DFT results

Formula, Symmetry, System, Method, Remark, Result, measured
Ga3AlB3N7, R3m, at 8 GPa, PET-OMAD-S (machine-learned potential), -, mean atomic volume 8.6 Å³ per atom, -
Mo4RhPt3, #38, -, HSE, -, theoretical VBM–CBM gap 0.00 eV, -
Na2Ag2ThS4, #12, -, mTASK, -, hole effective mass (harmonic mean over directions) 1.131 m_0, -
Cu5Al, #65, -, GGA-PBEsol, -, elastic Debye temperature θ_D 375.6 K, -
Nb3AsP2, Fdd2, -, PET-MAD-S 1.6 (machine-learned potential), -, G_H 97.01 GPa; aggregate Young's modulus Y (VRH) 243.6 GPa; Poisson's ratio ν_H in the Hill approximation 0.256; polycrystalline P-wave velocity 6.513 km s⁻¹; polycrystalline transverse sound velocity 3.731 km s⁻¹; elastic Debye temperature θ_D 484.7 K, -
BaIr2BP, I4mm, -, OFR2, -, theoretical VBM–CBM gap 0.00 eV, -
ZrNbAlC, #187, -, SevenNet-0 (machine-learned potential), -, heat of formation -0.61 eV atom⁻¹, -
Pb2MgSSe2, #44, -, PET-MAD-S 1.6 (machine-learned potential), -, mean atomic volume 25.6 Å³ per atom, -
GaSn2, #12, -, LDA, -, lowest zone-centre optic mode frequency (negative when imaginary) 21.90 cm-1, -
Mo2RuNi, P4/mmm, -, OFR2, -, mean atomic volume 13.6 Å³ per atom, -
LiVTe2, #194, under biaxial strain of -1% in the (0001) plane, BEEF-vdW, doubtful: the result may have an error that comes from the set-up or the analysis, lowest zone-centre optic mode frequency (negative when imaginary) 35.23 cm-1, -
Ca4TeSF4, #12, at the lattice parameters of Ca4SeSF4, r²SCAN, without LO-TO splitting, maximum zone-center phonon frequency (no LO-TO splitting) 353 cm-1, -
ordered Si0.5Sn0.25Ge0.25, #9, -, GFN1-xTB (tight binding), without LO-TO splitting, maximum zone-center phonon frequency (no LO-TO splitting) 476 cm-1, -
InB2AlP4, #6, -, PET-OMat-S (machine-learned potential), -, bulk modulus B_0 91 GPa, -
hexagonal GaP, -, under biaxial strain of -1.5% in the (11-20) plane, r²SCAN, -, mean atomic volume 19.8 Å³ per atom, unstrained GaP (F-43m): volume = 20.24 Å³/atom (diffraction)
SrZrSi2O7, #5, under biaxial strain of +2% in the (001) plane, GGA-PBEsol, -, theoretical VBM–CBM gap 4.55 eV, -